PBEsol gives Al$_{3}$In$_{3}$P$_{5}$As (P1, #1) a calculated widest gap in the density of states around E$_{F}$ of 1.440 eV and a calculated E$_{gap}$ (HOMO-LUMO) of 1.440 eV.
HSE06 predicts that BaMnP2Se8 (P-3) (remark: doubtful) has a calculated widest gap in the density of states around E$_{F}$ of 0.489 eV.
SCAN predicts that a $\mathrm{Si_{Ge}}$ center (site 2 of 2) in SnGe$_{3}$Se$_{8}$ (C2, #5) (16.7% Si) has a calculated widest gap in the density of states around E$_{F}$ of 1.998 eV and a calculated E$_{gap}$ (HOMO-LUMO) of 1.998 eV.
HSE06 gives a $\mathrm{Se_{Cu}}^{0}$ center in a sheet of BiCuSeTe (32-atom cell) (remark: doubtful: the moment doesn't fit the electron count, so bands are partly filled on this k-mesh) a calculated widest gap in the density of states around E$_{F}$ of 0.245 eV, a calculated E$_{gap}$ (HOMO-LUMO) of 0.000 eV, a cell spin magnetic moment of 0.500 Bohr magnetons and a largest on-site spin moment of 0.069 Bohr magnetons.
HSE06 gives a $\mathrm{Va_{Zr}}^{0}$ center in VZrO$_{4}$ (P2/c, #13) (24-atom cell) a calculated widest gap in the density of states around E$_{F}$ of 3.524 eV, a calculated E$_{gap}$ (HOMO-LUMO) of 3.524 eV, a cell spin magnetic moment of 0.000 Bohr magnetons and a largest on-site spin moment of 0.000 Bohr magnetons.
PBEsol predicts that a neutral Ga-on-In antisite (site 5 of 6) in ScIn6GaN8 (Pm) (32-atom cell) has a calculated widest gap in the density of states around E$_{F}$ of 0.311 eV and a calculated E$_{gap}$ (HOMO-LUMO) of 0.311 eV.
HSE06 gives spinel In$_{2}$MgSe$_{4}$ a calculated widest gap in the density of states around E$_{F}$ of 1.763 eV and a calculated E$_{gap}$ (HOMO-LUMO) of 1.763 eV.
GW (G₀W₀@r2SCAN) predicts that S substituting for N (site 1 of 3) in SrMg2CrN4 (Pmn21) (1 in 16) (remark: doubtful) has a calculated widest gap in the density of states around E$_{F}$ of 1.498 eV.
HSE06 gives Ge substituting for Ga (site 2 of 5) in In3Ga5P8 (Cm) (1 in 15) (remark: doubtful: the run may have ended in a false, metastable or unconverged electronic or spin state) a calculated widest gap in the density of states around E$_{F}$ of 0.624 eV.
AK13 gives Fe substituting for Zn in ZnO2 (Pa-3) (25% Fe) a calculated widest gap in the density of states around E$_{F}$ of 1.940 eV and a calculated E$_{gap}$ (HOMO-LUMO) of 0.000 eV. Measurements on ZnO2 (Pa-3) find a band gap of 4.6 eV (nanostructure, optical absorption).
r2SCAN gives a $\mathrm{Va_{Ga}}^{0}$ center in GaS (Pnnm, #58) (64-atom cell) a calculated widest gap in the density of states around E$_{F}$ of 1.818 eV and a calculated E$_{gap}$ (HOMO-LUMO) of 0.000 eV. When undoped GaS (phase not stated) is measured, the band gap is 2.5 eV (indirect, bulk).
HISS gives Al$_{5}$PAsSb$_{3}$ (R3m, #160) a calculated widest gap in the density of states around E$_{F}$ of 1.368 eV and a calculated E$_{gap}$ (HOMO-LUMO) of 1.368 eV.
r2SCAN+D3(BJ) gives In$_{4}$P$_{3}$As (I2$_{1}$2$_{1}$2$_{1}$, #24) a calculated widest gap in the density of states around E$_{F}$ of 0.857 eV and a calculated E$_{gap}$ (HOMO-LUMO) of 0.857 eV.
RS-DDH gives a $\mathrm{Li_{i}}^{0}$ center in VMn$_{2}$PO$_{7}$ (Cm, #8) (33-atom cell) a calculated widest gap in the density of states around E$_{F}$ of 2.438 eV, a calculated E$_{gap}$ (HOMO-LUMO) of 2.438 eV, a cell spin magnetic moment of 31 Bohr magnetons and a largest on-site spin moment of 4.586 Bohr magnetons.
AM05 gives a $\mathrm{Bi_{Co}}$ center (site 1 of 2) in tavorite CoLiSO$_{4}$F (1 in 4) (remark: doubtful) a calculated widest gap in the density of states around E$_{F}$ of 0.732 eV.
r2SCAN+D3(BJ)-ATM predicts that GaSr$_{3}$Sb$_{3}$ (P2$_{1}$/c, #14) has a calculated widest gap in the density of states around E$_{F}$ of 0.570 eV and a calculated E$_{gap}$ (HOMO-LUMO) of 0.570 eV.
LAK gives a $\mathrm{Se_{Te}}$ center (next to 2 Cd and 2 Hg) in HgCd$_{3}$Te$_{4}$ (P$\bar{4}$m2, #115) (6.25% Se) a calculated widest gap in the density of states around E$_{F}$ of 0.768 eV and a calculated E$_{gap}$ (HOMO-LUMO) of 0.768 eV. Experiment gives Cd0.75Hg0.25Te (alloy, F-43m) an optical gap of 1.03 eV (film, electrodeposited, annealed at 300 C, optical absorption).
LDA predicts that a neutral C vacancy in Y2CI2 (R-3m) (35-atom cell) has a calculated widest gap in the density of states around E$_{F}$ of 0.303 eV and a calculated E$_{gap}$ (HOMO-LUMO) of 0.000 eV.
SG4 predicts that Sb substituting for Se (site 5 of 7) in W3MoSe7Te (Pm) (1 in 28) has a calculated widest gap in the density of states around E$_{F}$ of 0.714 eV and a calculated E$_{gap}$ (HOMO-LUMO) of 0.000 eV.
HSE06 predicts that a $\mathrm{Na_{Cs}}$ center in cubic K$_{2}$CsSb (1 in 8) has a calculated widest gap in the density of states around E$_{F}$ of 1.067 eV and a calculated E$_{gap}$ (HOMO-LUMO) of 1.067 eV. Measurements on K2CsSb (cubic, Fm-3m) find a band gap of 1.0 eV (p-type photocathode).
r2SCAN gives a $\mathrm{Te_{Zn}}^{0}$ center (next to 4 S) in Zn$_{2}$Cd$_{3}$S$_{4}$Te (Imm2, #44) (30-atom cell) a calculated widest gap in the density of states around E$_{F}$ of 1.034 eV and a calculated E$_{gap}$ (HOMO-LUMO) of 1.034 eV.
HSE06 gives a $\mathrm{Cs_{Rb}}$ center in TlRbBr$_{3}$ (R$\bar{3}$, #148) (1 in 6) (remark: doubtful) a calculated widest gap in the density of states around E$_{F}$ of 1.770 eV.
PBE0 gives Pd$_{3}$MgO$_{6}$ (Cmmm, #65) a calculated widest gap in the density of states around E$_{F}$ of 2.013 eV and a calculated E$_{gap}$ (HOMO-LUMO) of 2.013 eV.
TM predicts that tetragonal scheelite VBiO$_{4}$ (I4$_{1}$/a, #88) has a calculated widest gap in the density of states around E$_{F}$ of 2.263 eV and a calculated E$_{gap}$ (HOMO-LUMO) of 2.263 eV.
HSE06 gives Zr substituting for Ga in alpha-AgGaO2 (R-3m) (1 in 7) a calculated widest gap in the density of states around E$_{F}$ of 1.853 eV and a calculated E$_{gap}$ (HOMO-LUMO) of 0.000 eV. Experiment gives undoped AgGaO2 (α, delafossite, R-3m) a band gap of 2.38 eV.
B3LYP predicts that a $\mathrm{Sb_{P}}$ center in wurtzite-derived Mg$_{2}$PN$_{3}$ (1 in 12) has a calculated widest gap in the density of states around E$_{F}$ of 4.992 eV and a calculated E$_{gap}$ (HOMO-LUMO) of 4.992 eV. In experiments on undoped Mg2PN3 (Cmc21), the optical gap is 5.0 eV (at an unstated temperature, by diffuse reflectance spectroscopy).
HSE06 predicts that a $\mathrm{Se_{Te}}$ center (next to 1 Cd and 3 Zn) in Zn$_{7}$CdS$_{6}$Te$_{2}$ (Cm, #8) (1 in 4) has a calculated widest gap in the density of states around E$_{F}$ of 1.879 eV and a calculated E$_{gap}$ (HOMO-LUMO) of 1.879 eV.
CAM-B3LYP predicts that a $\mathrm{Cu_{Au}}^{0}$ center in CuAuCs$_{4}$As$_{2}$ (C2/m, #12) (32-atom cell) has a calculated widest gap in the density of states around E$_{F}$ of 4.225 eV and a calculated E$_{gap}$ (HOMO-LUMO) of 4.225 eV.
HSE06 predicts that a $\mathrm{Zn_{Pb}}$ center in rock-salt PbSe (1 in 16) has a calculated widest gap in the density of states around E$_{F}$ of 0.823 eV and a calculated E$_{gap}$ (HOMO-LUMO) of 0.823 eV. In experiments on undoped PbSe (Fm-3m), the band gap is 0.27 eV (powder, diffuse reflectance).
r2SCAN+rVV10 gives MnCl$_{4}$ (C2/c, #15) a calculated widest gap in the density of states around E$_{F}$ of 1.044 eV and a calculated E$_{gap}$ (HOMO-LUMO) of 1.044 eV.
mBJ predicts that WSrO$_{4}$ (C2/c, #15) has a calculated widest gap in the density of states around E$_{F}$ of 5.370 eV and a calculated E$_{gap}$ (HOMO-LUMO) of 5.370 eV.
B3PW91 gives a $\mathrm{Va_{S}}^{0}$ center in Se$_{2}$S (P2$_{1}$, #4) (48-atom cell) a calculated widest gap in the density of states around E$_{F}$ of 1.910 eV and a calculated E$_{gap}$ (HOMO-LUMO) of 1.910 eV.